- molybdenum(IV) oxide (Pnma): r2SCAN+U mean atomic volume 13.0 Å3/atom [experimental value: MoO2 (P21/c): volume = 10.83 Å³/atom (diffraction)]
- SrPb4Te5 (I4/mmm): r2SCAN+rVV10 crystallographic density Dx 7.41 g/cm^3, signed distance to the hull of all other phases (positive above) 7 meV atom⁻¹, cohesive energy Ec 3.48 eV/atom
- K4PbO3 (P2_1): HSE06 calculated direct band gap 3.25 eV
- Na6BeO4 (P6_3mc): r²SCAN mean atomic volume 11.6 Å3/atom
- NaTl2In (Fm-3m): r²SCAN calculated energy band gap 0.00 eV
- Cu2O(PO4) (C2/c): r²SCAN mean atomic volume 10.6 Å3/atom
- NaLi2B2O4F (Amm2): r²SCAN crystallographic density Dx 2.32 g/cm^3, signed distance to the hull of all other phases (positive above) 59 meV atom⁻¹, cohesive energy Ec 5.47 eV/atom
- Sr3VN3 (Cmcm): HSE06 calculated energy band gap 1.82 eV